DFT results

Calculations on In₃GaSe₄ (R3m) with HSE06+D3(BJ) yield a volume per atom of 26.9 A^3/atom.
Calculations on W₃Ti (Pmm2) with DFT (PBEsol) yield a formation enthalpy of 0.06 eV atom⁻¹.
With mBJ, we obtain for CdCN2 (R-3m) (-1.5% biaxial strain in the (11-20) plane) a calculated energy gap of 3.94 eV.
Calculations on PdCoO₂ delafossite (+1.5% [0001] uniaxial strain, lateral dimensions fixed) with DFT (r2SCAN) yield an electrical resistivity at 300 K of 5.2 micro-ohm cm. Measurements on unstrained PdCoO2 (R-3m) find a resistivity of 3.65 μΩ cm (in the basal plane, 300 K, four top contacts).
With DFT (PBEsol), we obtain for BaSr2CaO4 (Cmmm) a B0 of 92 GPa.
Calculations on Cd3SeTe2 (P-4m2) with DFT (r2SCAN) (remark: without LO-TO splitting) yield a highest optical phonon frequency at Γ of 178 cm-1.
Calculations on Sc₂InGaN₄ (Pm) (fixed Sc₂InAlN₄ cell) with PBE0 yield a wavenumber of the lowest-lying optical phonon at the Brillouin zone centre (negative if imaginary) of 108.2 cm-1.
With DFT (r2SCAN), we obtain for Cs₂AuI (Fm3̄m) a wavenumber of the lowest-lying optical phonon at the Brillouin zone centre (negative if imaginary) of 37.14 cm-1.
Calculations on SrPb₂SnTe₄ (P2/m) with DFT (PBEsol) yield a formation enthalpy of -0.67 eV atom⁻¹.
Calculations on Hf3MoCN3 (Amm2) with HISS+SOC yield a volume per atom of 11.3 A^3/atom.
With DFT (PBEsol), we obtain for Zr₂AlSi₂ (C2/c) a volume per atom of 16.7 A^3/atom.
Calculations on Cd₄Cu₄S₇Se (P3m1) with DFT (r2SCAN) yield a wavenumber of the lowest-lying optical phonon at the Brillouin zone centre (negative if imaginary) of 16.87 cm-1.